Calculated properties

PBE run on Cu2CdHfO4 (C2/m, No. 12), +2% (001) biaxial strain finished: lattice parameter a = 12.07 Å, unit-cell edge length b = 3.374 Å, c-axis length = 6.011 Å, mass per unit volume = 6.741 g/cc, mean NN distance = 1.948 Å, minimum distance from Hf to its nearest neighbors = 2.086 Å
PBE run on V2WTiO8 (Pm, No. 6) finished: lattice parameter a = 4.686 Å, unit-cell edge length b = 2.918 Å, c-axis length = 9.389 Å, mass per unit volume = 5.971 g/cc, mean NN distance = 1.921 Å, β (conventional cell) = 91.02 degrees
PBE run on Tb3Co2Ge3 (Cmcm, No. 63) finished: lattice parameter a = 4.176 Å, unit-cell edge length b = 10.51 Å, c-axis length = 14.07 Å
PBE run on ZrHfO4 (P-4m2, No. 115) finished: lattice parameter a = 3.605 Å, c-axis length = 5.255 Å, mass per unit volume = 8.113 g/cc, mean NN distance = 2.072 Å, minimum distance from Hf to its nearest neighbors = 2.067 Å, distance from hafnium to the furthest atom in its first coordination sphere = 2.067 Å
r2SCAN run on WTeO6 (P4/mmm, No. 123), pressure: 10 GPa finished: lattice parameter a = 3.729 Å, c-axis length = 7.442 Å, mass per unit volume = 6.538 g/cc, mean NN distance = 1.861 Å, minimum distance from O to its nearest neighbors = 1.854 Å, distance from oxygen to the furthest atom in its first coordination sphere = 1.867 Å
PBE run on GeSi2N4 (Pm) finished: lattice parameter a = 7.790 Å, unit-cell edge length b = 2.987 Å, c-axis length = 7.819 Å, mass per unit volume = 3.883 g/cc, mean NN distance = 1.758 Å, β (conventional cell) = 119.7 degrees
PBEsol run on PtNiSi (P63/mmc, No. 194), pressure: 10 GPa finished: lattice parameter a = 3.933 Å, c-axis length = 5.347 Å, mass per unit volume = 13.07 g/cc, mean NN distance = 2.392 Å
PBEsol run on TiCoAgAl (P4mm) finished: lattice parameter a = 2.840 Å, c-axis length = 6.946 Å, mass per unit volume = 7.163 g/cc, mean NN distance = 2.546 Å, minimum distance from Al to its nearest neighbors = 2.457 Å, distance from aluminum to the furthest atom in its first coordination sphere = 2.937 Å
PBE run on Ge3C (R3m, No. 160) finished: lattice parameter a = 3.667 Å, c-axis length = 18.44 Å, mass per unit volume = 5.332 g/cc, mean NN distance = 2.149 Å
r2SCAN run on Ru5GeSi4 (R-3m, No. 166) finished: lattice parameter a = 4.150 Å, c-axis length = 25.46 Å, mass per unit volume = 9.057 g/cc, mean NN distance = 2.509 Å, minimum distance from Ge to its nearest neighbors = 2.556 Å, distance from germanium to the furthest atom in its first coordination sphere = 2.588 Å
r2SCAN run on PdTe2 (P-3m1, No. 164), pressure: 8 GPa finished: lattice parameter a = 3.977 Å, c-axis length = 4.938 Å, mass per unit volume = 8.876 g/cc, mean NN distance = 2.674 Å, minimum distance from Pd to its nearest neighbors = 2.674 Å, distance from palladium to the furthest atom in its first coordination sphere = 2.674 Å [experimental value: PdTe2 (Cd(OH)2 (C6) type, P-3m1) at ambient pressure: a = 4.028 Å, density = 8.3 g/cm³ (single crystal, X-ray density)]
PBE+U run on K3GdV2O8 (P-3m1, No. 164) finished: lattice parameter a = 6.060 Å, c-axis length = 7.723 Å
PBE run on Li2TiWO6 (R3, No. 146) finished: lattice parameter a = 5.111 Å, c-axis length = 13.71 Å, mass per unit volume = 5.486 g/cc, mean NN distance = 1.890 Å, minimum distance from O to its nearest neighbors = 1.843 Å, distance from oxygen to the furthest atom in its first coordination sphere = 2.271 Å
r2SCAN run on YAgGe (P-62m, No. 189), [11-20] axis strained uniaxially by -1% finished: lattice parameter a = 7.131 Å, c-axis length = 4.222 Å, mass per unit volume = 7.263 g/cc, mean NN distance = 2.793 Å, minimum distance from Ge to its nearest neighbors = 2.703 Å, distance from germanium to the furthest atom in its first coordination sphere = 3.011 Å
PBEsol run on hcp Cu (P63/mmc), +2% biaxial strain in the (0001) plane finished: lattice parameter a = 2.564 Å, c-axis length = 4.088 Å, mass per unit volume = 9.067 g/cc, mean NN distance = 2.524 Å, minimum distance from Cu to its nearest neighbors = 2.524 Å, distance from copper to the furthest atom in its first coordination sphere = 2.564 Å [experimental value: unstrained Cu (Fm-3m): density = 8.92 g/cm³ (annealed)]
PBE run on Ni3Cu3Sn2 (Pm, No. 6), [001] axis strained uniaxially by -3% finished: lattice parameter a = 5.367 Å, unit-cell edge length b = 4.351 Å, c-axis length = 5.247 Å, mass per unit volume = 9.248 g/cc, mean NN distance = 2.554 Å, minimum distance from Sn to its nearest neighbors = 2.622 Å
LDA run on RuCoNiSi6 (P3m1, No. 156) finished: lattice parameter a = 3.795 Å, c-axis length = 9.458 Å, mass per unit volume = 5.450 g/cc, mean NN distance = 2.298 Å, minimum distance from Ru to its nearest neighbors = 2.361 Å, distance from ruthenium to the furthest atom in its first coordination sphere = 2.481 Å
PBE run on CoAg2Cu (R3m, No. 160), [0001] axis strained uniaxially by -3% finished: lattice parameter a = 2.778 Å, c-axis length = 26.18 Å, mass per unit volume = 9.624 g/cc, mean NN distance = 2.602 Å, minimum distance from Cu to its nearest neighbors = 2.489 Å, distance from copper to the furthest atom in its first coordination sphere = 2.778 Å
PBEsol run on CuBiS2 (P3m1, No. 156), pressure: 6 GPa finished: lattice parameter a = 3.667 Å, c-axis length = 7.138 Å, mass per unit volume = 6.726 g/cc, mean NN distance = 2.320 Å [experimental value: CuBiS2 (emplectite, Pnma) at ambient pressure: density = 6.38 g/cm³]
PBE+D3(BJ) run on TiSnS4 (P3m1, No. 156) finished: lattice parameter a = 3.529 Å, c-axis length = 11.48 Å, mass per unit volume = 3.954 g/cc, mean NN distance = 2.496 Å
PBEsol run on TaNbAl6 (C2/m), at 2 GPa finished: lattice parameter a = 9.302 Å, unit-cell edge length b = 3.808 Å, c-axis length = 7.617 Å, mass per unit volume = 5.879 g/cc, mean NN distance = 2.691 Å, minimum distance from Al to its nearest neighbors = 2.689 Å
PBEsol run on SnSi3 (Fmm2), +1% uniaxial strain along [001] finished: lattice parameter a = 4.010 Å, unit-cell edge length b = 9.571 Å, c-axis length = 10.27 Å, mass per unit volume = 3.421 g/cc, mean NN distance = 2.418 Å, minimum distance from Sn to its nearest neighbors = 2.554 Å
PBE+U run on Ba2MnB6O12 (R-3) finished: lattice parameter a = 7.171 Å, c-axis length = 17.39 Å [experimental value: a = 7.11, c = 16.949 Å (diffraction)]
PBE run on rock-salt NaBr, pressure: 4 GPa finished: lattice parameter a = 5.754 Å, mass per unit volume = 3.588 g/cc, mean NN distance = 2.877 Å, minimum distance from Br to its nearest neighbors = 2.877 Å, distance from bromine to the furthest atom in its first coordination sphere = 2.877 Å, (V − V0)/V0 = -13.64 % [experimental value: NaBr (Fm-3m) at ambient pressure: density = 3.205 g/cm³; NaBr (NaCl structure, Fm-3m) at ambient pressure: a = 5.94 Å (x-ray diffraction)]